Computed values

1. ScC3O6H3 (R3m): PBEsol energy of formation -1.40 eV per atom
2. Ga4NAs2Sb (I-42m), pressurized to 0.5 GPa: MACE-MPA-0 (machine-learned potential) volume 21.1 Å³ per atom
3. Sc2YN3 (Pmmn): PBEsol bulk modulus 195 GPa
4. CaPt2Sn (P4/mmm): HSE06 elastic Debye temperature 180.4 K
5. CsTlK2I4 (P2/m): r2SCAN volume 47.9 Å³ per atom
6. Cs2RbPF6 (Fm-3m): LDA (remark: without LO-TO splitting) top optical phonon 518 cm⁻¹
7. Mg2AgInSe4 (I-42m), at 1 GPa: PBEsol (remark: doubtful) mean electronic relative permittivity 6.688, long-wavelength refractive index (mean over directions) 2.586
8. Gd3InO (P-4m2): HSE06 computed band gap 0.00 eV
9. Mg2Y6Ga3Si (I4mm): HSE12+SOC computed band gap 0.00 eV
10. SiC (silicon carbide) (Cmmm): BEEF-vdW (remark: doubtful: the k-mesh, or the interpolation on it, may be too coarse; without LO-TO splitting) top optical phonon 1413 cm⁻¹ [experiment: SiC (3-layer polytype, F-43m): highest zone-centre phonon = 795 cm⁻¹ (Raman)]
11. Sr4ZrPb3O12 (P-1), -0.8% (010) biaxial strain: PBEsol lowest optical phonon at the zone centre (negative if imaginary) 70.09 cm⁻¹, mean electronic relative permittivity 5.657, long-wavelength refractive index (mean over directions) 2.378
12. ordered Sn0.5Ge0.5 (Imm2): PET-OMAD-S (machine-learned potential) (remark: metallic, and in good metals electrons carry most of the heat; the lattice part leaves out scattering by electrons, so may be too high) mean lattice thermal conductivity at 300 K 11.56 W/(m K), mean lattice thermal conductivity at 300 K with a single isotope of each element 12.13 W/(m K)
13. KAg2SbSe4 (I-42m), +1% (100) biaxial strain: MACE-MPA-0 (machine-learned potential) (remark: without LO-TO splitting) top optical phonon 213 cm⁻¹
14. Au5Ag (P-62m), [0001], [11-20] shear strain component = +2.25%: EAM (force field) (remark: without LO-TO splitting) top optical phonon 140 cm⁻¹
15. Mn2C (I4/mcm): r2SCAN density of states within about 0.2 eV of the Fermi level 0.577 states/eV per atom, spin polarisation near the Fermi level 16.93 %, largest spin moment on one atom 2.650 μB
16. ZnTiTa (P4/nmm): MACE-MPA-0 (machine-learned potential) energy of formation -0.08 eV per atom